DFT results

Within r²SCAN, tetragonal WCoSi (P4_122, No. 91) is found to have a volume of 12.1 Å³/atom.

Within r²SCAN, cubic magnesium sulfide (MgS) (Pm-3m, No. 221) is found to have a volume of 21.1 Å³/atom. Experimentally, MgS (Fm-3m) has a volume of 17.61 Å³/atom (diffraction).

rhombohedral Zn2GaHf2N5 (R3m, No. 160) was studied in r2SCAN+rVV10, where its volume equals 11.8 Å³/atom.

monoclinic Fe2Cr2O9 (C2/m, No. 12) was studied in r2SCAN+U, where its volume equals 20.3 Å³/atom.

hexagonal HfNiAl (P-62c, No. 190) was studied in r²SCAN, where its volume equals 15.4 Å³/atom.

Within GGA-PBE, hexagonal Li2BC3 (P6/mmm, No. 191) is found to have a volume of 7.2 Å³/atom.

Within r2SCAN+rVV10, rhombohedral Mg5As3H (R3m, No. 160) is found to have a volume of 25.8 Å³/atom.

orthorhombic LiNbN2 (Fdd2, No. 43) was studied in r²SCAN, where its volume equals 10.2 Å³/atom.